Simulation summary

| formula | space group | case | theory | remark | result | experiment |
|---|---|---|---|---|---|---|
| magnesium peroxide (MgO₂) | #136 | - | GGA-PBEsol | - | calculated band gap 0.00 eV | MgO2 (Pa-3): optical gap 4.41 eV (nanostructure, UV-Vis absorption) |
| YbMg₂Sb₂ | #164 | - | GGA-PBEsol | - | lowest optical phonon at the zone centre (negative if imaginary) 80.04 cm⁻¹ | - |
| Ta₂NbC₃ | #190 | using the Ta₂NbN₃ cell parameters | vdW-DF | - | density of states within about 0.4 eV of the Fermi level 0.558 states/eV per atom | - |
| MgZnSnO₄ | #74 | - | mBJ | - | calculated band gap 3.17 eV | - |
| ordered Ge₀.₅Si₀.₅O₂ | #109 | - | MACE-MPA-0 (machine-learned potential) | - | volume 8.9 Å³ per atom | - |
| CdTiO2Cl2 | Pmm2 | - | PBE+D3(BJ) | doubtful | mean electron effective mass 1.02 electron masses | - |
| ordered Ge₀.₂₅Si₀.₇₅ | #26 | +2.25% shear deformation between [001] and [100] | MS2 | - | energy relative to the unstrained cell 1.775 meV/atom; shear stress 1.183 GPa | - |
| Y2BiTaO7 | Imma | - | MACE-MPA-0 (machine-learned potential) | - | lowest optical phonon at the zone centre (negative if imaginary) -96.00 cm⁻¹ | - |
| rock-salt ZnO | Fm-3m | +1.6% biaxial strain in the (001) plane | GGA-PBEsol | - | calculated smallest direct gap 2.057 eV | unstrained ZnO (wurtzite, P63mc): band gap 3.2 eV |
| tungsten mononitride (WN) | #186 | - | r²SCAN | without LO-TO splitting | highest zone-center phonon frequency 714 cm⁻¹ | - |
| InGaO₃ | #8 | (100) biaxial strain, ε = +3% | GGA-PBE | - | lattice constant a 12.05 Å; lattice constant b 3.323 Å; lattice constant c 6.640 Å; density 6.073 g/cm³; mean distance to the nearest neighbour 1.987 Å; shortest distance from Ga to its first shell of neighbours 1.909 Å | - |
| manganese(II) iodide (MnI₂) | #164 | under 4 GPa | rev-vdW-DF2 | not the ground state | lattice constant a 3.961 Å; lattice constant c 6.356 Å; density 5.937 g/cm³; mean distance to the nearest neighbour 2.825 Å; shortest distance from I to its first shell of neighbours 2.825 Å; longest distance from I to its first shell of neighbours 2.825 Å | MnI2 (P-3m1) at ambient pressure: a = 4.16 Å, density 5.01 g/cm³ |
| Zn₂SnSe₂Te | #139 | - | LDA | - | formation energy -0.22 eV per atom | - |
| defect chalcopyrite zinc gallium selenide | - | (001) biaxial strain, ε = +2% | r²SCAN | - | volume 24.6 Å³ per atom | - |
| CrO3 | Ama2 | -1.5% uniaxial strain along [001] | LDA | - | volume 13.1 Å³ per atom | unstrained CrO3 (Ama2): volume 14.71 Å³/atom (diffraction) |
| NbMo₃S₃Se₂Te₃ | #6 | +2.25% axial strain in the [100] direction | PBE+D3(BJ) | - | volume 20.9 Å³ per atom | - |